Calculations on a (101) slab of MnB [No. 63] (slab: large) with RPBE yield a RPBE adsorption energy of O of -0.81 eV. Calculations on La₂Ti₃O₇Se₂ [No. 36] with HSE yield a volume per atom of 17 Å³/atom. Calculations on SiBCP [No. 25] with r2SCAN+rVV10 yield a heat of formation of -0.4 eV per atom. Calculations on CsRbC₂O₄ [No. 14] with r2SCAN+rVV10 yield a bulk modulus of 28 GPa. Calculations on MnFe₃Ge₄ [No. 146] with r²SCAN yield a ρ_calc of 7.93 g/cc, a ΔE vs. competing phases of 145 meV per atom, a cohesive energy of the solid of 4.03 eV per atom and a density of states at the Fermi level of 0.24 per eV per atom. Calculations on Rh₂Ge₃Te₃ [No. 29] with HSE yield a theoretical band gap of 0.6 eV. With r2SCANh, we obtain for Li₃ZrNbTe₂O₁₂ [No. 1] a magnetic moment of 0.0 μ_B/atom. With r2SCAN+U, we obtain for Cs₆InGaNb₈W₈O₄₈ [No. 1] a volume per atom of 16 Å³/atom. With r²SCAN, we obtain for a (213̄1) slab of Mg₂Ni₃Pt [No. 166] a WF of 3.9 eV. Calculations on GaNbO₂ [No. 187] with r²SCAN yield a bulk modulus of 145 GPa. With r2SCAN+U, we obtain for Ca₄V₂O₉ [No. 14] a shear modulus G of 27 GPa and a Young's modulus of 72 GPa. Calculations on substitutional silicon on the phosphorus site (Si_P) in wurtzite AlP with the study of a defect (r2SCAN, against HSE06's band edges, with one trapped carrier's self-interaction removed) yield a mid-gap defect formation energy in the most favourable chemical-potential limit of 1.03 eV. With r²SCAN, we obtain for Ag₂CuNbTe₄ [No. 111] a ρ_calc of 5.95 g/cc, a ΔE vs. competing phases of -7 meV per atom and a cohesive energy of the solid of 3.47 eV per atom. With r²SCAN, we obtain for Cd₂OS [No. 122] a heat of formation of -1.0 eV per atom. With the study of doping limits (r2SCAN, against HSE06's band edges), we obtain for SnGe₉ [No. 82] an E_pin(p-type) − E_VBM of -1.54 eV and an n-type pinning energy below the CBM of -0.63 eV. With r2SCAN+rVV10, we obtain for Zn3BeSe4 [P-4m2] a bulk modulus of 71 GPa. Calculations on CuGaO₂ [No. 33] with HSE yield a heat of formation of -1.3 eV per atom. When LaSb (Fm-3m) is measured, the formation enthalpy is -70.8 kcal/mol (NaCl type). With r2SCAN+D4, we obtain for rocksalt LaSb a heat of formation of -1.5 eV per atom. With r²SCAN, we obtain for a neutral nitrogen vacancy defect (Vac_N) in MgAl₂ZrN₄ [No. 166] a change in net magnetic moment per vacancy of 0.00 μ_B. With r²SCAN, we obtain for In2GaAlN4 [I-4] a theoretical band gap of 1.4 eV. With B3LYP, we obtain for Ba₁₅LaAcSn₁₅O₄₈ [No. 1] a theoretical band gap of 2.9 eV. Calculations on Ag₂Au₄Ga₃Al₃O₁₂ [No. 12] (spin polarisation off) with HSE yield a theoretical band gap of 1.8 eV. With r²SCAN, we obtain for FeMoN₂ [No. 194] a magnetic moment of 0.0 μ_B/atom. Experiment gives MgO (Fm-3m) a band gap of 7.8 eV (rock-salt, approximate). With QSGW, we obtain for MgO a theoretical band gap of 9.7 eV. When Sr2Sn (Pnma) is measured, the volume is 37.94 Å³/atom (diffraction). With r2SCAN+rVV10, we obtain for Sr₂Sn [No. 62] a volume per atom of 38 Å³/atom. Calculations on a (101) slab of PdSe [No. 131] with r²SCAN yield a γ_surf of 0.6 J/m². Calculations on Ta₂WRe₄Al [No. 139] with r²SCAN yield a ρ_calc of 17.64 g/cc, a ΔE vs. competing phases of 44 meV per atom, a cohesive energy of the solid of 7.53 eV per atom and a density of states at the Fermi level of 0.44 per eV per atom. With r2SCAN+U, we obtain for Fe₂Si₄O₁₁ [No. 2] a magnetic moment of 0.0 μ_B/atom. Calculations on a (001) slab of Bi₄Cu₄O₄S₅ [No. 123] with r2SCAN+rVV10 yield a γ_surf of 0.2 J/m². Calculations on TiNbRu2 [Fm-3m] with r²SCAN yield a magnetic moment of 0.0 μ_B/atom. Calculations on Be₃TaN₃ [No. 194] with r²SCAN yield a magnetic moment of 0.0 μ_B/atom. Calculations on the (021) surface of alpha-PbO2-type GeO2 [Pbcn] with r²SCAN yield a γ_surf of 1.3 J/m².